Simulation summary

DFT (LDA) predicts that orthorhombic AlGa3Sb4 (Amm2) (+1% uniaxial strain along [010]) has an a of 4.300 angstrom, a b lattice parameter of 8.683 angstrom, a cell length c of 12.08 angstrom, a mass per unit volume of 5.326 g/cm³, a mean nearest-neighbour (NN) spacing of 2.631 angstrom and a minimum distance from Ga to its nearest neighbors of 2.628 angstrom. DFT-PBEsol predicts that HfTi3Si4 (Pmmn) has an a of 3.632 angstrom, a b lattice parameter of 7.485 angstrom, a cell length c of 8.868 angstrom, a mass per unit volume of 5.986 g/cm³ and a mean nearest-neighbour (NN) spacing of 2.602 angstrom. When Al2Sc (Cu2Mg type, Fd-3m) at ambient pressure is measured, a = 7.58 Å. When Al2Sc (Fd-3m) at ambient pressure is measured, the density is 3.017 g/cm³ (X-ray density). DFT-PBEsol predicts that C15 Al2Sc (at 10 GPa) has an a of 7.307 angstrom, a mass per unit volume of 3.368 g/cm³, a mean nearest-neighbour (NN) spacing of 2.732 angstrom, a minimum distance from Sc to its nearest neighbors of 3.029 angstrom, a maximum first-shell bond length around scandium of 3.164 angstrom and a change in cell volume of -8.628 %. PBE+D3(BJ) gives hexagonal Mo3ReS8 (P-6m2) (at 1.5 GPa) an a of 3.131 angstrom, a cell length c of 23.62 angstrom, a mass per unit volume of 6.049 g/cm³ and a mean nearest-neighbour (NN) spacing of 2.394 angstrom. Experiment gives unstrained MnGeO3 (orthopyroxene, Pbca) a density of 4.777 g/cm³ (calculated from lattice constants, X-ray diffraction). DFT-PBE gives rhombohedral manganese metagermanate (R3c) (-2.4% biaxial strain in the (0001) plane) an a of 5.072 angstrom, a cell length c of 13.60 angstrom, a mass per unit volume of 5.771 g/cm³, a mean nearest-neighbour (NN) spacing of 1.924 angstrom, a minimum distance from O to its nearest neighbors of 1.892 angstrom and a maximum first-shell bond length around oxygen of 2.280 angstrom. PBE+D3(BJ) gives GaB5N4P2 (Amm2) (at 3 GPa) an a of 6.147 angstrom, a b lattice parameter of 2.807 angstrom, a cell length c of 15.07 angstrom, a mass per unit volume of 3.088 g/cm³, a mean nearest-neighbour (NN) spacing of 1.566 angstrom and a minimum distance from P to its nearest neighbors of 1.720 angstrom. DFT-r2SCAN predicts that hexagonal MoN5W4 (P-6m2) (-1% uniaxial strain along [0001]) has an a of 2.867 angstrom, a cell length c of 14.32 angstrom, a mass per unit volume of 14.68 g/cm³, a mean nearest-neighbour (NN) spacing of 2.176 angstrom, a minimum distance from W to its nearest neighbors of 2.148 angstrom and a maximum first-shell bond length around tungsten of 2.196 angstrom. DFT-PBEsol predicts that tetragonal MoO6W (I4/mmm) has an a of 5.369 angstrom, a cell length c of 15.22 angstrom, a mass per unit volume of 5.689 g/cm³, a mean nearest-neighbour (NN) spacing of 1.876 angstrom, a minimum distance from O to its nearest neighbors of 1.856 angstrom and a maximum first-shell bond length around oxygen of 1.956 angstrom. As measured, unstrained TaN (P-6m2) has a = 2.938, c = 2.883 Å (diffraction). As measured, unstrained TaN (hexagonal, P-62m) has a density of 14.36 g/cm³ (theoretical density). DFT-PBEsol predicts that WC-type tantalum nitride (+0.8% uniaxial strain along [1-100]) has an a of 2.942 angstrom, a cell length c of 2.870 angstrom, a mass per unit volume of 15.12 g/cm³, a mean nearest-neighbour (NN) spacing of 2.218 angstrom, a minimum distance from Ta to its nearest neighbors of 2.218 angstrom and a maximum first-shell bond length around tantalum of 2.226 angstrom. DFT-PBE gives hexagonal AlGaIn2O6 (P-6m2) (at 9 GPa) an a of 3.279 angstrom, a cell length c of 11.93 angstrom, a mass per unit volume of 6.314 g/cm³, a mean nearest-neighbour (NN) spacing of 1.953 angstrom, a minimum distance from O to its nearest neighbors of 1.858 angstrom and a maximum first-shell bond length around oxygen of 2.175 angstrom. DFT-PBE gives rhombohedral Ge3Si5Sn2 (R3m) (-0.75% biaxial strain in the (0001) plane) an a of 4.060 angstrom, a cell length c of 50.37 angstrom, a mass per unit volume of 4.128 g/cm³, a mean nearest-neighbour (NN) spacing of 2.448 angstrom, a minimum distance from Sn to its nearest neighbors of 2.542 angstrom and a maximum first-shell bond length around tin of 2.678 angstrom. DFT-PBEsol predicts that Ta2NbN3 (Pmm2) (+3% uniaxial strain along [010]) has an a of 2.881 angstrom, a b lattice parameter of 9.252 angstrom, a cell length c of 5.130 angstrom, a mass per unit volume of 12.07 g/cm³, a mean nearest-neighbour (NN) spacing of 2.078 angstrom and a minimum distance from Ta to its nearest neighbors of 2.022 angstrom.